HSE06+D3 gives tetragonal Tl₂HgSnSe₄ (space group I-42m) a theoretical E_g (direct) of 0.96 eV, a crystal density of 8.14 g/cm3 and a decomposition energy ΔE_d (compound minus competing phases) of -27 meV atom⁻¹. Experiment gives it a band gap of 1.26 eV and a density of 7.7871 g/cm³ (tetragonal, X-ray density).
r2SCAN gives LiNiGe (space group F-43m) a mean atomic volume of 14 Å3/atom.
r²SCAN+rVV10 predicts that triclinic Rb₃As₇ (space group P1) has a formation energy of -0.4 eV per atom.
r2SCAN gives orthorhombic LaMn₂SiN (space group Cmcm) a mean atomic volume of 16 Å3/atom.
PBE predicts that tetragonal Eu₂VO₄ (space group I4/mmm) has a crystal density of 7.66 g/cm3, a decomposition energy ΔE_d (compound minus competing phases) of -19 meV atom⁻¹, a cohesion energy of 5.92 eV per atom and a Fermi-level density of states of 1.31 per eV per atom.
r²SCAN+U gives V2O3 (space group P-1) a mean atomic volume of 10 Å3/atom. As measured, V2O3 (R-3c) has a volume of 9.88 Å³/atom (diffraction).
r2SCAN predicts that MnPd2Sn3 (space group P-4m2) has a crystal density of 8.11 g/cm3, a decomposition energy ΔE_d (compound minus competing phases) of -4 meV atom⁻¹, a cohesion energy of 3.89 eV per atom and a Fermi-level density of states of 0.33 per eV per atom.
r²SCAN+rVV10 gives rhombohedral Ge₂TeSe (space group R3m) a net magnetic moment μ of 0.0 μB/atom.
r2SCAN predicts that C15 EuPd₂ has a mean atomic volume of 19 Å3/atom.
r²SCAN+rVV10 gives monoclinic NaLa₂TaO₆ (space group P2₁/c) a net magnetic moment μ of 0.0 μB/atom.
r2SCAN predicts that monoclinic NaBeAlO₃ (space group Cc) has a G-modulus of 77.7 GPa and a Young modulus of 197 GPa.
r²SCAN+rVV10 predicts that orthorhombic Ra₄CuO₅ (space group Cmcm) has a formation energy of -2.3 eV per atom.
PBE gives tetragonal HfTaGe (space group I4/mmm) a net magnetic moment μ of 0.0 μB/atom.
r²SCAN+rVV10 gives Bi6Mg3Te2Br8 (space group P-1) a net magnetic moment μ of 0.0 μB/atom.
PBE predicts that hexagonal KVI₃ (space group P6₃/mmc) has a formation energy of -0.9 eV per atom.
r2SCAN predicts that CoNi4Si (space group Amm2) has a theoretical band-gap energy of 0.0 eV.
r²SCAN+U predicts that monoclinic Ca₄NiO₅ (space group P2₁/m) (remark: the magnetic order is undecided) has a net magnetic moment μ of 0.2 μB/atom.
r2SCAN gives tetragonal Cs₂InGaTe₄ (space group I-42m) a crystal density of 5.07 g/cm3, a decomposition energy ΔE_d (compound minus competing phases) of 31 meV atom⁻¹ and a cohesion energy of 2.85 eV per atom.
HSE06 predicts that monoclinic Hf(SeO₃)₂ (space group P2₁/c) has a theoretical E_g (direct) of 5.39 eV.
r²SCAN+rVV10 predicts that NaAuF4 (space group I4/mcm) has a crystal density of 6.15 g/cm3 and a cohesion energy of 3.34 eV per atom. In the lab, it shows a density of 5.88 g/cm³ (KBrF4 type, powder, X-ray density).
PBEsol, harmonic predicts that trigonal BaSr₂Bi₂ (space group P-3m1) has a lowest Γ-point optical phonon frequency (PBEsol, negative if imaginary) of 55 cm-1, an ω_max(Γ) (PBEsol, no NAC) of 113 cm-1, a PBEsol frequency of the softest cell-doubling mode (negative values denote imaginary modes) of 26 cm-1, a most negative phonon frequency (PBEsol, 0 if no imaginary modes) of 0 cm-1, a maximum phonon frequency (PBEsol) of 130 cm-1 and a mean vibrational frequency calculated with the PBEsol functional of 76 cm-1.
a fit to the RPA's screening (on r²SCAN's bands) predicts that tetragonal RbYTe₄ (space group P4/nbm) has an inverse screening length of 1.15 Å⁻¹.
r²SCAN+U predicts that Ac2NiTcO6 (space group P21/c) has a crystal density of 9.10 g/cm3 and a decomposition energy ΔE_d (compound minus competing phases) of -29 meV atom⁻¹.
r²SCAN+rVV10 gives monoclinic K₃ScCl₆ (space group P2₁/c) a mean atomic volume of 28 Å3/atom.